Mn4CuGaC2 in P-6m2 by GGA-PBEsol → magnetic moment 0.98 Bohr magnetons per atom
Ag2UF6 in P-62m by GGA-PBEsol → magnetic moment 0.22 Bohr magnetons per atom
YUO4 in P4/mmm, +0.8% biaxial strain in the (001) plane by PBEsol+U+SOC → magnetic moment 0.12 Bohr magnetons per atom
GdLa₃O in P4/mmm by r²SCAN → magnetic moment 0.00 Bohr magnetons per atom
FePtNi₁₄ in Amm2, -1.5% biaxial strain in the (100) plane by HISS → magnetic moment 0.94 Bohr magnetons per atom
V₂Al₅Fe in Cmmm, at 2.5 GPa by r²SCAN → magnetic moment 0.63 Bohr magnetons per atom
FeAl in Pnma by AM05 → magnetic moment 0.91 Bohr magnetons per atom
ordered Mn₂Pd₄Mg₀.₅Zn₀.₅Bi in C2/m by HISS → magnetic moment 1.20 Bohr magnetons per atom
CaBi₃Fe₃TiO₁₂ in R3 by r²SCAN → magnetic moment 0.75 Bohr magnetons per atom
FeRhPt in I4mm, +3.6% shear strain between [001] and [100] by WC (remark: not the ground state) → magnetic moment 0.97 Bohr magnetons per atom
Fe₂Pt₂CuNi₂ in C2/m by r²SCAN → magnetic moment 1.15 Bohr magnetons per atom
Co₃Pt₃Cu in Cm, +6.75% shear strain between [001] and [010] by r²SCAN → magnetic moment 0.98 Bohr magnetons per atom
chromium(II) oxide (CrO) in P4₂/mmc by DFT-LDA → magnetic moment 0.00 Bohr magnetons per atom
HgMn₂Zn₂STe₄ in P1 by HLE16 → magnetic moment 1.00 Bohr magnetons per atom
TiFe₂In in P4/mmm by LDA (VWN) → magnetic moment 0.24 Bohr magnetons per atom
MnIr₂Sn in Fm-3m, on the lattice of MnIr2Ga by PBEsol+SOC → magnetic moment 1.16 Bohr magnetons per atom
MnAg5 in Amm2 by GGA-PBEsol (remark: not the ground state) → magnetic moment 0.69 Bohr magnetons per atom
C₁₄H₂₄N₂NiO₁₅P₄ in C2/c, +2% biaxial strain in the (001) plane by r2SCAN+rVV10 → magnetic moment 0.03 Bohr magnetons per atom
LaNiO2 in P4/mmm, at 15 GPa by PBEsol+U → magnetic moment 0.23 Bohr magnetons per atom
Pd₆CoAl₂ in Fmmm by HSE12 (remark: not the ground state) → magnetic moment 0.31 Bohr magnetons per atom
TiAlO₃ in R-3, +1% biaxial strain in the (0001) plane by GGA-PBEsol → magnetic moment 0.20 Bohr magnetons per atom
Ti3Ag3Co2 in R-3m, on the lattice of Ti3Ag3Pt2 by r²SCAN → magnetic moment 0.45 Bohr magnetons per atom
Ba3Tb2O5Cl2 in I4/mmm, +1.2% biaxial strain in the (110) plane by HSEsol → magnetic moment 1.00 Bohr magnetons per atom
MnPtNi₂ in P4/mmm by WC → magnetic moment 1.10 Bohr magnetons per atom
Fe₆CoPt₂Ni in P4mm, at 5 GPa by TM → magnetic moment 1.99 Bohr magnetons per atom
GdBi₂O₄Cl in P4/mmm, -3% biaxial strain in the (001) plane by AM05+U → magnetic moment 0.88 Bohr magnetons per atom
MnFe6Pd in Pmm2 by GGA-PBEsol → magnetic moment 2.08 Bohr magnetons per atom
CoNiCu in P4/nmm by r²SCAN → magnetic moment 0.79 Bohr magnetons per atom
CrMnCo₄Al₂ in P4/mmm by GGA-PBEsol → magnetic moment 0.88 Bohr magnetons per atom
Ni₃Pd in Imm2 by WC → magnetic moment 0.56 Bohr magnetons per atom; vs experiment: Ni0.75Pd0.25 (alloy, Fm-3m): saturation moment per atom = 0.59 μB
Mn₇S₂Te₅ in R3m, on the lattice of Zn7S2Te5 by GGA-PBEsol → magnetic moment 2.26 Bohr magnetons per atom
NaRhF6 in R-3, +1% biaxial strain in the (0001) plane, other dimensions held by HSE → magnetic moment 0.25 Bohr magnetons per atom